First-principles data

| Compound | Symmetry | System | Theory | Remark | Result | experimental value |
|---|---|---|---|---|---|---|
| W$_3$TiV$_2$C$_6$ | P3m1 | - | PET-OMAD-S (machine-learned potential) | - | shear modulus (Hill average) 146.7 GPa; Young's modulus (Hill average) 380.5 GPa; elastic constant C11 501.2 GPa; elastic constant C12 188.3 GPa; elastic constant C13 242.7 GPa; elastic constant C33 458.0 GPa | - |
| HfNi$_2$Si$_2$ | I4/mmm | - | MS-PBEl | - | volume 13.3 Å³ per atom | - |
| cubic boron arsenide | F$\bar{4}$3m | - | DFT-LDA | - | calculated band gap 1.23 eV | band gap = 1.82 eV (cubic (zinc blende), single crystal, 300 K, UV-visible absorption) |
| MoAlB4 | P6/mmm | - | r2SCAN meta-GGA | - | energy of formation -0.17 eV per atom | - |
| dicobalt boride (Co$_2$B) | I4/mcm | +1.6% biaxial strain in the (001) plane, other dimensions held | DFT (PBEsol) | - | lowest optical phonon at the zone centre (negative if imaginary) 156.9 cm⁻¹ | - |
| HfTiNi$_3$W | R3m | - | DFT (PBEsol) | - | longitudinal speed of sound in a polycrystal 5.132 km/s; transverse speed of sound in a polycrystal 2.594 km/s; elastic Debye temperature 360.0 K | - |
| Ga3AlSbP3 | Pm | - | r2SCAN meta-GGA | - | density 4.202 g/cm³; mean distance to the nearest neighbour 2.395 Å; lattice constant a 6.538 Å; lattice constant b 3.965 Å; lattice constant c 6.873 Å; β of the conventional cell 90.01 ° | - |
| Sr$_2$WO$_5$ | C2/c | -1.2% biaxial strain in the (001) plane | HSE06 hybrid DFT | - | highest zone-centre vibration of the computed cell 902.3 cm⁻¹; energy relative to the unstrained cell 1.915 meV/atom; mean in-plane stress, positive in tension -1.838 GPa | - |
| Ti$_4$CN$_3$ | P$\bar{3}$m1 | - | DFT (PBEsol) | without LO-TO splitting | top optical phonon 742 cm⁻¹ | - |
| SnZnTe2 | R3m | - | r2SCAN+rVV10 | doubtful: the gap is so narrow that the bands may be inverted | mean electron mass 0.26 electron masses | - |
| tantalum trialuminide (TaAl$_3$) | Pm$\bar{3}$m | - | PET-OMAD-S (machine-learned potential) | - | volume 15.6 Å³ per atom | TaAl3 (I4/mmm): volume = 15.75 Å³/atom (293 K, diffraction) |
| Al$_4$NP$_3$ | Amm2 | at 4 GPa | DFT (PBEsol) | without LO-TO splitting | top optical phonon 584 cm⁻¹ | - |
| Li$_2$MgHgAs$_2$ | P$\bar{4}$m2 | - | SOGGA | - | elastic constant C44 33.47 GPa; Poisson's ratio (Hill average) 0.245; longitudinal speed of sound in a polycrystal 4.177 km/s; transverse speed of sound in a polycrystal 2.426 km/s; elastic Debye temperature 296.7 K | - |
| ScTiP$_2$ | R$\bar{3}$m | at 20 GPa | r2SCAN meta-GGA | - | change in volume -12.08 % | - |
| manganese(II) telluride (MnTe) | P6$_3$mc | on the lattice of CdTe | r2SCAN meta-GGA | without LO-TO splitting | top optical phonon 162 cm⁻¹ | MnTe (F-43m): highest zone-centre phonon = 190 cm⁻¹ (film, 17 K, Raman scattering) |
| AlRuAs | P4/nmm | - | DFT (PBEsol) | - | energy of formation -0.37 eV per atom | - |
| Ca$_2$Mg$_2$PAsI$_2$ | P2/m | - | HSE06 hybrid DFT | - | transverse speed of sound in a polycrystal 2.546 km/s; elastic Debye temperature 275.9 K | - |
| Y$_4$CS$_2$ | Cmmm | - | DFT (PBEsol) | - | energy of formation -1.42 eV per atom | - |
| Sr2Ta2O7 | C2/m | - | TPSS | - | calculated band gap 4.71 eV | Sr2Ta2O7 (Cmcm): band gap = 4.6 eV |
| ThCdNAs | R$\bar{3}$m | - | revPBE0+SOC | - | lowest optical phonon at the zone centre (negative if imaginary) 64.12 cm⁻¹ | - |
| LiRhF$_4$ | Cmmm | +2.4% uniaxial strain along [010] | r2SCAN meta-GGA | without LO-TO splitting | top optical phonon 572 cm⁻¹ | - |
| BaCaLa$_2$Ir | P4/mmm | - | optB88-vdW | - | bulk modulus 46 GPa | - |
| chalcopyrite copper indium telluride | - | - | revTPSS | - | calculated smallest direct gap 0.207 eV | band gap = 0.98 eV (chalcopyrite) |
| Ba$_2$Sc$_2$Ag$_2$SeS$_5$ | Cm | - | DD-RSH-CAM | - | calculated smallest direct gap 2.017 eV | - |
| Sn$_8$GeSi | I$\bar{4}$ | - | r2SCAN meta-GGA | - | density of states within about 0.2 eV of the Fermi level 0.013 states/eV per atom | - |
| beta-cristobalite-type GeO2 | I-42d | - | HSE06 hybrid DFT | - | calculated smallest direct gap 6.029 eV | GeO2 (rutile, P42/mnm): band gap = 4.68 eV (10 K, optical absorption) |
| Si$_5$C$_3$ | R3m | - | r2SCAN meta-GGA | - | lattice constant a 3.167 Å; lattice constant c 34.26 Å; density 2.954 g/cm³; mean distance to the nearest neighbour 1.887 Å | - |
| Al$_2$GeSe | I$\bar{4}$2d | - | EV93 | - | mean electron mass 0.40 electron masses | - |
| W$_4$Se$_5$STe$_2$ | P1 | - | rVV10 | without LO-TO splitting | top optical phonon 349 cm⁻¹ | - |
| ZrOHI | R$\bar{3}$m | at 4 GPa | rVV10 | - | volume 15.4 Å³ per atom | - |
| Ag10PtAu | Fmmm | -1.5% biaxial strain in the (100) plane | DFT (PBEsol) | - | volume 16.3 Å³ per atom | - |
| Ca$_5$MgLa$_4$ | P2/m | - | DFT (PBEsol) | - | density 3.600 g/cm³; mean distance to the nearest neighbour 3.583 Å; lattice constant a 6.345 Å; lattice constant b 3.724 Å; lattice constant c 15.34 Å; β of the conventional cell 96.87 ° | - |